As measured, RhSeCl (P63mc) has a band gap of 1.4 eV (powder, 295 K, transmission EELS onset). Calculations on RhSeCl (P63mc) with r²SCAN+rVV10 yield a calculated band gap of 1.51 eV.
Calculations on CoRb2O3 (Cmcm) with HSE06 hybrid DFT yield a maximum local moment m_max of 2.97 μ_B, a net magnetization of 0.00 T and a magnetic energy difference ΔE = E_other − EFM (lowest-energy other order) of -253 meV per magnetic atom.
Calculations on LiNaSiO3 (Cc) with r2SCAN meta-GGA yield a density ρ of 2.64 g/cm3, a formation energy with respect to competing phases of 4 meV atom⁻¹ and a cohesion energy of 5.28 eV per atom.
Measurements on TlCl (Pm-3m) find a smallest direct gap of 3.42 eV. Calculations on TlCl (thallium monochloride) (P63/mmc) with HSE06 hybrid DFT yield a calculated minimum vertical gap between the valence and conduction bands of 3.12 eV.
When YCCl (C2/m) is measured, the band gap is 0 eV (a metal, no gap). Calculations on YCCl (P21/c) with r²SCAN+rVV10 yield a calculated band gap of 0.00 eV.
With r2SCAN meta-GGA, we obtain for NiCu4O5 (C2) a magnetization M of 0.00 μB/atom.
With r²SCAN+U, we obtain for WV3Li2O8 (C2/m) a volume of 10.7 A^3/atom.
With r2SCAN meta-GGA, we obtain for ZnAgF3 (Pm-3m) a density ρ of 6.04 g/cm3, a formation energy with respect to competing phases of 33 meV atom⁻¹ and a cohesion energy of 3.39 eV per atom.
With r²SCAN+rVV10, we obtain for Th3ON2Te3 (I4/mmm) a magnetization M of 0.00 μB/atom.
With r2SCAN meta-GGA, we obtain for UNiSi2 (Cmcm) a formation energy per atom of -0.66 eV per atom.
Calculations on Ni3Mg2O8 (P2/m) with r²SCAN+U yield a formation energy per atom of -1.40 eV per atom.
With HSE06 hybrid DFT, we obtain for LaAlH6 (R-3m) a magnetization M of 0.00 μB/atom.